Calculated properties

compound, symmetry, case, method, remark, result, measured
GeS, R3m, "(11-20) surface, 5.6 Å film", GGA-PBEsol, -, ionization energy 4.72 eV, "GeS (orthorhombic layered, Pnma): ionisation energy 5.74 eV (XPS)"
hexagonal nickel monotelluride, -, "Co_Ni, under +0.5% of biaxial strain in the (0001) plane, 1 in 16", GGA-PBEsol, -, density of states within about 0.4 eV of the Fermi energy 0.643 states/eV per atom, -
3R-molybdenum(IV) telluride, -, "ultrathin sheet, 2 layers", LDA, doubtful, E_vac − E_CBM 4.04 eV, "MoTe2 (P63/mmc): electron affinity 4.14 eV (film, 5.6 nm, UPS valence edge combined with the Tauc gap)"
GaSc₂Zr₄Te₂, Amm2, -, SCAN, -, density of states within about 0.4 eV of the Fermi energy 0.467 states/eV per atom, -
VRu₃Zr₃Si₂, P6̄2m, -, vdW-DF-C09, doubtful: it includes the strain energy of another functional's geometry, mixing energy relative to ZrRuSi and ZrRuV in the P6̄2m structure -39.13 meV/atom, -
Al₆MoTi, C2/m, -, GGA-PBE, -, lattice parameter a 9.303 angstrom; length of lattice vector b 3.798 angstrom; lattice parameter c 7.667 angstrom; D_calc 4.110 g/cm^3; mean NN distance 2.695 angstrom; β (conventional cell) 114.2 degrees, -
In2Ga2SSe3, P3m1, -, PBE+D3(BJ), -, elastic stiffness c13 11.37 GPa; elastic stiffness c33 38.13 GPa; elastic stiffness c44 8.56 GPa, -
WSSe, R3m, "ultrathin sheet, 2 layers", SCAN, doubtful, E_vac − E_CBM 4.68 eV, -
(0001)-oriented yttrium sesquioxide surface, R3̄c, 5.1 Å film, GGA-PBE, -, surface energy 1.26 J m-2, "Y2O3 (cubic, Ia-3): mean surface energy 1.66 J/m² (surface enthalpy)"
(1 1 0)-oriented zinc blende gallium monophosphide surface, F4̄3m, 5.8 Å film, LDA, -, surface energy 1.06 J m-2, "surface energy 1.9 J/m² (zinc-blende, (110) face)"
(1 0 0)-oriented FeB-type titanium monosilicide surface, Pnma, 9.7 Å film, PBE+D2, doubtful: it includes the strain energy of another functional's geometry, surface energy 2.81 J m-2, -
Bi₃SbSTe₅, P1, -, PBE+D3(BJ), -, lattice parameter a 4.295 angstrom; length of lattice vector b 7.413 angstrom; lattice parameter c 10.41 angstrom; D_calc 7.320 g/cm^3; mean NN distance 2.963 angstrom; S–neighbour distance averaged over the 3 closest atoms 2.782 angstrom, -
germanium monophosphide, C2/m, -, SevenNet-l3i5+D3(BJ) (machine-learned potential), -, mean atomic volume 18.9 A^3/atom, "volume 20.75 Å³/atom (90 K, diffraction)"
sodium tellurate(IV), P3̄, -, GGA-PBEsol, -, "relative permittivity εr (electronic contribution, averaged over directions) 3.243; directionally averaged long-wavelength refractive index 1.801; Δn (ne − no) -0.118", -
(0001)-oriented hcp elemental thallium surface, -, 8.3 Å film, GGA-PBE, -, WF 3.61 eV, Tl (P63/mmc): work function 3.84 eV (compiled value for the polycrystalline element)
(0 1 0)-oriented ordered In₀.₄Ga₀.₄Al₀.₂P surface, Cm, 6.0 Å film, GGA-PBEsol, -, ionization energy 5.39 eV, -
(0 1 0)-oriented ordered Sn₀.₅Ge₀.₅S surface, Cm, 5.9 Å film, revPBE, -, E_vac − E_CBM 3.71 eV, -
(0001)-oriented GaCo₃ surface, P6₃/mmc, 8.1 Å film, r²SCAN, -, total magnetic moment per atom 1.19 μB per atom, -
HfCl4, P2/c, -, LDA, doubtful, hole eff. mass (directional harmonic avg.) 1.129 mₑ, -
CoNiO4, P2/m, -, GGA-PBEsol, -, total magnetic moment per atom 0.15 μB per atom, -
AlScMgO₄, R3m, "Ti_Al, under +0.5% of biaxial strain in the (0001) plane (on the ordered crystal's own axes), 1 in 4", PET-OMat-S (machine-learned potential), -, ΔE_sub 0.71 eV, -
(0 0 1)-oriented NiCo₅ surface, P2/m, 12.0 Å film, GGA-PBEsol, -, WF 5.20 eV, -
AlGaO₃, P1, "Al_Ga× (6-fold site), 30-atom cell", PBE+D3(BJ), -, theoretical widest DOS gap near the Fermi level EF 3.357 eV; theoretical energy gap between occupied and unoccupied states 3.357 eV, "AlGaO3 (alloy, R-3c): band gap 6.45 eV (film, XPS energy-loss onset)"
(1 0 1)-oriented dizirconium silicide surface, I4/mcm, 10.3 Å film, vdW-DF-cx, -, WF 3.01 eV, -